Computed values

According to MACE-MPA-0 (machine-learned potential), La₂Ni₄P₃ (No. 119) has a lowest optical phonon frequency at Γ (imaginary shown as negative) of 71.67 cm^-1.
According to PET-MAD-S 1.6+D3(BJ) (machine-learned potential), stibnite Sb2S3 (Pnma) (+1.5% uniaxial strain along [001]) has an average volume per atom of 24.7 A^3/atom. Experimentally, unstrained Sb2S3 (Pnma) has a volume of 24.33 Å³/atom (225 K, diffraction).
According to MVS, CoPt2Zn (P4mm) (on the lattice of CoNi2Zn) has an electronic DOS in a window of about ±0.2 eV centered on the Fermi energy of 0.536 states/eV per atom, a mean carrier speed at the Fermi energy of 5.276 10⁵ m/s, a near-E_F spin polarization of -49.33 % and a maximum atom-resolved spin moment of 1.534 μ_B.
According to r2SCAN+D3(BJ), C4H6S2 (P21/c) has an average volume per atom of 11.4 A^3/atom.
According to LDA, SrZnC₂O₆ (No. 148) has a harmonic average of the effective mass of holes over crystal directions of 2.590 m_0.
At the PBEsol level, FeCo₂Ge (No. 123) (+1.6% biaxial (001) strain at constant perpendicular cell length) shows an avg. NN distance r_NN of 2.476 angstrom, a shortest Ge–neighbor distance in the first coordination shell of 2.476 angstrom and a maximum distance from Ge to its first-shell neighbors of 2.476 angstrom.
According to PBEsol+DMFT, Mn2C (Pnnm) (+0.8% uniaxial strain along [010]) has a maximum long-time d-shell magnetic moment in the paramagnetic phase of 1.022 μ_B, a highest instantaneous on-site magnetic moment of the d electrons of 2.200 μ_B and a m*/m_band of 2.274.
At the PET-OMAD-S (machine-learned potential) level, Ba₃PtPd₈ (No. 166) (at the lattice parameters of Ca₃PtPd₈) shows a G_VRH of 52.14 GPa, an isotropic Young's modulus in the Voigt–Reuss–Hill (VRH) scheme of 141.4 GPa, a c11 of 232.3 GPa, a c12 of 137.2 GPa, a c13 of 118.7 GPa and a c33 of 260.3 GPa.
According to HSE06, Zn2TiO4 (P4322) (+1.5% biaxial strain in the (001) plane) has an ε_⊥ (normal to the (001) plane) of -1.896 %.
According to SCAN, KNiO₆I (No. 149) (+2.4% [0001] uniaxial strain) has a median photon energy of the optical transitions of 4.506 eV.
According to PBEsol, NiVO₃ (No. 148) has an electronic DOS in a window of about ±0.2 eV centered on the Fermi energy of 0.352 states/eV per atom, a near-E_F spin polarization of -99.92 % and a maximum atom-resolved spin moment of 1.184 μ_B.
According to rev-vdW-DF2, molybdenum diselenide (MoSe₂) (No. 11) ((001) biaxial strain, ε = -2.4%) (remark: doubtful: the average over energy may be far from the value at the Fermi level itself, and can even change the other way) has an electronic DOS in a window of about ±0.2 eV centered on the Fermi energy of 0.272 states/eV per atom.
According to PBEsol, Ru₂BiO₆ (No. 162) (+3% biaxial (0001) strain at constant perpendicular cell length) has a reflectance at 589 nm of 25.24 %, a refractive index at 589 nm of 2.738, a 589 nm extinction coefficient of 0.822, a refractive index at 193 nm of 1.958 and a 193 nm extinction coefficient of 1.670.
According to vdW-DF, BaRhO₆I (No. 149) has a harmonic average of the effective mass of holes over crystal directions of 1.797 m_0.
At the PBEsol level, AlB2-type TiB2 (P6/mmm) shows an average volume per atom of 8.4 A^3/atom. As measured, it has a volume of 8.55 Å³/atom (diffraction).
According to PBEsol, NaFeAs₂O₆ (No. 146) (remark: not the ground state) has an electron effective mass of 1.46 m_0.
At the r²SCAN level, Tl2WF6 (P-3m1) shows an electronic DOS in a window of about ±0.2 eV centered on the Fermi energy of 1.308 states/eV per atom, a c11 of 32.56 GPa, a c12 of 41.63 GPa, a c13 of 25.13 GPa, a c33 of 39.84 GPa and a c44 of 12.13 GPa.
According to PBEsol, vacancy-ordered double perovskite cesium tellurium iodide has a Poisson's ratio from the Hill-averaged bulk and shear moduli of 0.282, a polycrystalline longitudinal elastic wave velocity v_l of 2.005 km s⁻¹, a polycrystalline shear wave velocity of 1.104 km s⁻¹ and a Debye temperature Θ_D from the average sound velocity of 104.3 K.
At the SevenNet-0 (machine-learned potential) level, germanium-III shows a compression modulus of 40 GPa. In experiments on it, the bulk modulus is 76 GPa (Ge-III, st12, pressure derivative fixed at 5, compression).
At the PBEsol level, La₂FeIr₄Pb₃ (No. 115) shows a lowest optical phonon frequency at Γ (imaginary shown as negative) of 21.78 cm^-1.
According to MACE-MPA-0 (machine-learned potential), Y5NiSe4 (I4/m) has a compression modulus of 64 GPa.
According to PBEsol+D3, ordered NaBr₀.₅I₀.₅ (No. 123) has a G_VRH of 12.19 GPa, an isotropic Young's modulus in the Voigt–Reuss–Hill (VRH) scheme of 31.09 GPa, a c11 of 39.00 GPa, a c12 of 21.41 GPa and a c13 of 8.68 GPa.
At the r²SCAN level, Ru₂Ir₉Co (No. 123) ((100) biaxial strain, ε = -0.5%) (remark: doubtful) shows a maximum atom-resolved spin moment of 1.890 μ_B.
According to PBEsol, ordered In₀.₇₅Al₀.₂₅P (No. 166) (+3% [0001] uniaxial strain) has an applied uniaxial stress (σ > 0 for tension) of 2.488 GPa.